crystal & space group & case & theory & mean atomic volume [Å³ per atom] & expt. \\
\hline
TaW3Se8 & Pmm2 & +3% biaxial strain in the (010) plane & PBE+D3(BJ) & 21.2 & - \\
VNbN2 & P-6m2 & - & MACE-MPA-0 (machine-learned potential) & 9.8 & - \\
fluorite TiO2 & - & - & DFT-PBE & 9.4 & TiO2 (P42/mnm): volume = 10.39 Å³/atom (diffraction) \\
SnGe3O8 & Immm & uniaxial [010] strain of +0.8% & PET-OMat-S+D3(BJ) (machine-learned potential) & 10.4 & - \\
Sn2Cu3Co3 & Pmm2 & uniaxial [100] strain of -2.4% & SevenNet-0 (machine-learned potential) & 13.4 & - \\
PtFeGe2 & P2_1 & (001)-plane biaxial strain: +2.4% & DFT-PBE & 15.2 & - \\
Co2PtNi2 & R3m & +1.2% biaxial strain in the (11-20) plane & DFT-PBEsol & 11.8 & - \\
MoWO6 & Imma & (100)-plane biaxial strain: +1% & PET-OMAD-S (machine-learned potential) & 14.2 & - \\
ZnHgTe2 & R3m & - & SevenNet-l3i5+D3(BJ) (machine-learned potential) & 31.5 & - \\
ZnMg4O5 & C2/m & - & DFT-PBEsol & 9.5 & - \\
SnCoS3 & R3c & AFM, alternating (0001) planes & DFT-PBE & 18.2 & - \\
Ti2VHfO8 & P422 & - & DFT-PBE & 10.0 & - \\
Cd2CaP2 & P-3m1 & - & PET-MAD-S 1.6 (machine-learned potential) & 22.4 & volume = 22.28 Å³/atom (diffraction) \\
WCr2Si6 & C222 & +2% biaxial strain in the (001) plane & MACE-MPA-0+D3(BJ) (machine-learned potential) & 12.5 & - \\
AuZn & Fd-3m & - & DFT-PBE & 16.5 & AuZn (Pm-3m): volume = 15.48 Å³/atom (diffraction) \\
Al2NP & R3m & uniaxial [1-100] strain of -3% & AM05 & 14.8 & - \\
In4CdZnSe8 & C2 & - & PET-MAD-S 1.6 (machine-learned potential) & 28.3 & - \\
WAs & I4_1md & - & DFT-PBEsol & 16.0 & - \\
Au2CsI3 & Cmcm & - & PET-OMat-S (machine-learned potential) & 43.4 & - \\
Cu6Na3K3As4 & Cm & (001)-plane biaxial strain: -1.5% & DFT-PBEsol & 21.3 & - \\
GaIn2Sb2As & P3m1 & - & DFT-PBE & 32.1 & - \\
GaScZnO4 & R3m & - & SevenNet-l3i5 (machine-learned potential) & 11.7 & - \\
K2ZrWO6 & P4/mmm & at 3 GPa & DFT-PBEsol & 13.0 & - \\
SnGeSiN4 & P2_1/m & - & DFT (LDA) & 12.8 & - \\